Computed values

Compound	Space group	Functional	Remark	Result	experiment
LiBC (lithium borocarbide)	P6₃/mmc	HSE06	-	calculated smallest direct gap 1.95 eV; crystallographic density D_x 2.19 g/cc; decomposition energy ΔE_d (compound minus competing phases) -96 meV per atom	-
ScCrS3	P6322	HSE06	-	calculated smallest direct gap 1.98 eV	-
Cu₂Ge₂Te₃	R-3m	HSE06	-	calculated smallest direct gap 1.16 eV	-
α-titanium nitride iodide	-	HSE06	-	calculated smallest direct gap 0.54 eV	-
In₂Si₂O₇ (indium pyrosilicate)	P2₁/c	r2SCANh	-	calculated smallest direct gap 4.34 eV; crystallographic density D_x 5.10 g/cc; decomposition energy ΔE_d (compound minus competing phases) 57 meV per atom	In2Si2O7 (C2/m): density 5112 kg/m³, or 5.112 g/cm³
PbCdSiS₄	Pnma	HSE06	-	calculated smallest direct gap 3.22 eV	-
NdPaO4	I41/amd	r2SCANh	4f levels left out	calculated smallest direct gap 4.26 eV; calculated E_g (with SOC) 3.95 eV	-
Zn2Mn2GeO8	C2/m	HSE06	-	calculated smallest direct gap 3.24 eV	-
Sb₂S₅ (diantimony pentasulfide)	P2₁/c	HSE06	-	calculated smallest direct gap 1.91 eV	-
TlV₃O₈	P2₁/m	HSE06	-	calculated smallest direct gap 2.86 eV	-
Gd₂O₃ (gadolinium(III) oxide)	P-1	HSE06	-	calculated smallest direct gap 5.47 eV; calculated E_g (with SOC) 5.35 eV	Gd2O3 (C2/m): optical gap 5.1 eV (roughly, at an unstated temperature, by electron energy-loss spectroscopy, on a thinned polycrystal); Gd2O3 (cubic, Ia-3): band gap 5.4 eV
LiGaTiO₄	Imma	r2SCANh	-	calculated smallest direct gap 3.07 eV; calculated E_g (with SOC) 2.94 eV; crystallographic density D_x 4.54 g/cc; decomposition energy ΔE_d (compound minus competing phases) 61 meV per atom	-